DFT results

| crystal | symmetry | theory | atomic volume [A^3/atom] | experiment |
|---|---|---|---|---|
| monoclinic Pr₂Te₄O₁₁ | C2/c | HSE | 16 | volume 15.30 Å³/atom (diffraction) |
| orthorhombic SrAuIn | Pnma | r²SCAN+rVV10 | 26 | - |